- Hf₄WC₅ (R3̄m), (0001) biaxial strain, ε = -1%: MACE-MPA-0 (machine-learned potential) volume per atom 12 Å³ per atom
- rock-salt PbSe, under biaxial strain of +1% in the (111) plane, other dimensions fixed: MACE-MPA-0 (machine-learned potential) strain energy E_s 1.788 meV atom⁻¹, mean biaxial stress (tension positive) 0.930 GPa
- MoVS4 (P-6m2), -3.6% biaxial strain in the (0001) plane: HSE highest spin magnetic moment among all atomic sites 0.929 Bohr magnetons
- NiAl₇ (C2/m): r²SCAN volume per atom 15 Å³ per atom
- w-BN (P63mc): GGA-PBE (remark: without LO-TO splitting) highest optical phonon frequency at Γ 1110 cm^-1; vs experiment: BN (hexagonal, P63/mmc): highest zone-centre phonon = 1370 cm⁻¹ (Lorentz oscillator parameters from literature infrared data)
- Cd₂BeSSe₂ (I4̄m2): GGA-PBE formation energy per atom -0.6 eV per atom
- Sn₃C₂Ge (I4̄m2), +2% [110] uniaxial strain: GGA-PBEsol strain energy E_s 2.222 meV atom⁻¹, uniaxial stress σ (positive in tension) 2.089 GPa
- TiTaRu₂ (P4/mmm): PET-OMat-S (machine-learned potential) elastic stiffness coefficient c44 82.16 GPa
- InGa₅P₆ (Cm): r²SCAN+D3(BJ)-ATM lowest zone-center optical phonon frequency (negative if imaginary) 60.29 cm^-1
- TiWO₅ (Pmn2₁): GGA-PBE formation energy per atom -2.5 eV per atom
- PdCo3 (Pm-3m): PET-OMat-S (machine-learned potential) aggregate compressional wave velocity V_P 5.422 km/s, transverse acoustic velocity v_T in polycrystalline form 3.012 km/s, Θ_D (elastic) 434.8 K
- rock-salt TiN (Fm3̄m), (001) biaxial strain, ε = +0.75%: GFN1-xTB (tight binding) volume per atom 9 Å³ per atom; vs experiment: unstrained TiN (Fm-3m): volume = 9.51 Å³/atom (diffraction)